First-principles data

We ran GGA-PBE on Ga5P3As2 in Cm and found that its unit-cell parameter a is 6.860 Å, its b is 3.963 Å, its lattice constant c is 16.35 Å, its theoretical density is 4.464 g/cm³, its mean nearest-neighbour distance is 2.408 Å and its average distance from P to its 4 nearest neighbors is 2.407 Å.
When In3Ga2Al3N8 in P3m1 is calculated with r²SCAN, the unit-cell parameter a is 3.283 Å and the lattice constant c is 21.52 Å.
We ran r²SCAN on ilmenite NiTiO3 in R-3 (remark: not the ground state) and found that its unit-cell parameter a is 5.024 Å, its lattice constant c is 13.72 Å, its theoretical density is 5.132 g/cm³, its mean nearest-neighbour distance is 1.901 Å and its average distance from Ni to its 6 nearest neighbors is 2.061 Å. In experiments on it, a = 5.044, c = 13.819 Å (ilmenite) and the density is 5 g/cm³ (hexagonal, 298 K).
When PdTa2S4Se2 in Cm is calculated with PBE+D3(BJ), the unit-cell parameter a is 11.88 Å, the b is 3.274 Å, the lattice constant c is 10.11 Å, the theoretical density is 7.095 g/cm³, the mean nearest-neighbour distance is 2.434 Å and the β angle of the conventional unit cell is 116.1 degrees.
When Li2ZnSi3 in Cm is calculated with GGA-PBE, the unit-cell parameter a is 7.053 Å, the b is 4.072 Å and the lattice constant c is 6.572 Å.
When I substituting for Te (next to 1 Ag, 1 Al and 2 Cd) in AgCd2AlTe4 in Pmm2 (1 in 16) is calculated with r²SCAN, the unit-cell parameter a is 4.654 Å, the b is 9.123 Å, the lattice constant c is 6.356 Å, the average of the 4 shortest interatomic distances from the doping site is 3.135 Å and the volumetric strain based on volume per atom is 1.559 %.
When S_As in Ga3BAs4 in P-43m (1 in 16) is calculated with GGA-PBE, the unit-cell parameter a is 5.536 Å, the average distance from the dopant atom to the nearest neighboring atom is 2.087 Å and the volumetric strain based on volume per atom is 0.231 %.
When MgSiN2 in R3m is calculated with PBE+D3(BJ), the unit-cell parameter a is 3.070 Å, the lattice constant c is 15.85 Å, the theoretical density is 3.096 g/cm³, the mean nearest-neighbour distance is 1.782 Å and the average distance from Mg to its 4 nearest neighbors is 2.001 Å. Experiment gives MgSiN2 (Pna21) a density of 3140 kg/m³ (ceramic, 300 K).
We ran r²SCAN on F_O (4-fold site) in scandium oxide in C2/m (1 in 18) and found that its unit-cell parameter a is 11.87 Å, its b is 3.146 Å, its lattice constant c is 6.787 Å, its average of the 4 shortest interatomic distances from the doping site is 2.243 Å and its volumetric strain based on volume per atom is 0.422 %.
When Tl2CO in P3m1 is calculated with GGA-PBEsol, the unit-cell parameter a is 3.770 Å and the lattice constant c is 5.911 Å.
When TiMoCo2Si2 in Pmn21 is calculated with GGA-PBE, the unit-cell parameter a is 3.590 Å, the b is 6.122 Å, the lattice constant c is 6.961 Å, the theoretical density is 6.900 g/cm³, the mean nearest-neighbour distance is 2.369 Å and the shortest nearest-neighbor distance is 2.262 Å.
When As in Cmce is calculated with PBE+D3(BJ), the unit-cell parameter a is 3.751 Å, the b is 10.83 Å, the lattice constant c is 4.274 Å, the theoretical density is 5.730 g/cm³, the mean nearest-neighbour distance is 2.490 Å and the average spacing between adjacent layers is 5.417 Å. In the lab, it shows a = 3.65, b = 11, c = 4.47 Å (diffraction, on the paper's own axes) and a density of 5.577 g/cm³ (arsenolamprite (orthorhombic, black phosphorus type), calculated from X-ray cell, natural mineral).
We ran GGA-PBEsol on ordered Hf0.5Ti0.5B in Pmn21 and found that its unit-cell parameter a is 3.123 Å, its b is 6.268 Å, its lattice constant c is 4.730 Å, its theoretical density is 8.896 g/cm³, its mean nearest-neighbour distance is 2.121 Å and its shortest nearest-neighbor distance is 1.842 Å.
When Te substituting for Sb in Ga4Sb3P in P-43m (16.7% Te) is calculated with GGA-PBEsol, the unit-cell parameter a is 5.977 Å, the average of the 4 shortest interatomic distances from the doping site is 2.727 Å and the volumetric strain based on volume per atom is 1.749 %.
We ran GGA-PBEsol on In substituting for Ti (site 1 of 2) in HfWTi2O8 in Pmm2 (1 in 4) and found that its unit-cell parameter a is 3.938 Å, its b is 6.346 Å, its lattice constant c is 8.680 Å, its average of the 5 shortest interatomic distances from the doping site is 2.117 Å and its volumetric strain based on volume per atom is 4.638 %.
When NbMo3Se8 in Pmm2 is calculated with r²SCAN+D3(BJ), the unit-cell parameter a is 3.345 Å, the b is 12.86 Å, the lattice constant c is 5.794 Å, the theoretical density is 6.748 g/cm³, the mean nearest-neighbour distance is 2.537 Å and the average distance from Mo to its 6 nearest neighbors is 2.535 Å.
We ran GGA-PBE on Si_Ga in InGaNSb in R3m (1 in 7) and found that its unit-cell parameter a is 3.958 Å, its lattice constant c is 19.90 Å, its average distance from the dopant atom to the nearest neighboring atom is 1.760 Å and its volumetric strain based on volume per atom is 0.100 %.
We ran GGA-PBE on CsKTeCl6 in F-43m and found that its unit-cell parameter a is 10.56 Å.
We ran GGA-PBE on GeCSi6 in Cm and found that its unit-cell parameter a is 12.29 Å, its b is 3.722 Å, its lattice constant c is 6.449 Å, its theoretical density is 2.895 g/cm³, its mean nearest-neighbour distance is 2.155 Å and its β angle of the conventional unit cell is 100.0 degrees.
When NaLiNb2O6 in R3 is calculated with GGA-PBE, the unit-cell parameter a is 5.393 Å and the lattice constant c is 14.01 Å.
We ran GGA-PBE on EuNi2As2 in I4/mmm and found that its unit-cell parameter a is 4.109 Å and its lattice constant c is 10.14 Å. In the lab, it shows a = 4.101, c = 10.047 Å (tetragonal ThCr2Si2 type, single crystal, 2 K, single-crystal neutron diffraction).
We ran GGA-PBE on Pb substituting for Bi in PdBi in P63/mmc (1 in 16) and found that its unit-cell parameter a is 4.331 Å, its lattice constant c is 5.718 Å, its average of the 6 shortest interatomic distances from the doping site is 2.891 Å and its volumetric strain based on volume per atom is -0.106 %.
We ran GGA-PBE on Mg substituting for Li in LiFeAs in P4/nmm (1 in 8) (remark: doubtful) and found that its unit-cell parameter a is 3.792 Å, its lattice constant c is 6.149 Å, its average of the 9 shortest interatomic distances from the doping site is 2.788 Å and its volumetric strain based on volume per atom is 1.132 %.
When Hg substituting for Li in ferroelectric LiTaO3 in R3c (1 in 8) is calculated with GGA-PBE, the unit-cell parameter a is 5.314 Å, the lattice constant c is 13.96 Å, the average of the 6 shortest interatomic distances from the doping site is 2.590 Å and the volumetric strain based on volume per atom is 4.926 %.
When B_C (site 2 of 3) in ordered Ta0.8Nb0.2C in R-3m (6.67% B) is calculated with r²SCAN, the unit-cell parameter a is 3.167 Å, the lattice constant c is 38.80 Å and the volumetric strain based on volume per atom is 0.540 %.
When Ge3Si in P-1 is calculated with DFT-LDA, the unit-cell parameter a is 3.933 Å, the b is 6.806 Å and the lattice constant c is 6.809 Å.
We ran GGA-PBEsol on BaFe2Al9 in P6/mmm and found that its unit-cell parameter a is 7.944 Å, its lattice constant c is 3.895 Å, its theoretical density is 3.837 g/cm³, its mean nearest-neighbour distance is 2.516 Å and its average distance from Fe to its 9 nearest neighbors is 2.450 Å. In the lab, it shows a = 8.019, c = 3.935 Å (300 K, neutron powder diffraction) and a density of 3.64 g/cm³ (single crystal, measured density).
We ran GGA-PBE on C15 LaIr2 and found that its unit-cell parameter a is 7.739 Å. When it is measured, a = 7.686 Å (C15 Cu2Mg type).
We ran GGA-PBEsol on Mn_Fe in α-iron (1 in 32) and found that its unit-cell parameter a is 2.787 Å, its average of the 8 shortest interatomic distances from the doping site is 2.405 Å and its volumetric strain based on volume per atom is -0.009 %.
When Sc_Al (site 3 of 4) in GaAl2N3 in P3m1 (1 in 16) is calculated with GGA-PBEsol, the unit-cell parameter a is 3.152 Å, the lattice constant c is 15.22 Å, the average of the 4 shortest interatomic distances from the doping site is 2.034 Å and the volumetric strain based on volume per atom is 1.380 %.
We ran GGA-PBEsol on europium sulfide in Fm-3m and found that its unit-cell parameter a is 5.715 Å, its theoretical density is 6.549 g/cm³, its mean nearest-neighbour distance is 2.857 Å and its average distance from S to its 6 nearest neighbors is 2.857 Å. As measured, EuS (Fm-3m) has a = 5.968 Å and a density of 5.7 g/cm³ (cubic).
We ran PBE+D3(BJ) on Cl_Se (next to 3 Mo) in WMoS2Se2 in P3m1 (1 in 8) and found that its unit-cell parameter a is 3.204 Å, its lattice constant c is 12.39 Å, its average of the 3 shortest interatomic distances from the doping site is 2.510 Å and its volumetric strain based on volume per atom is -0.741 %.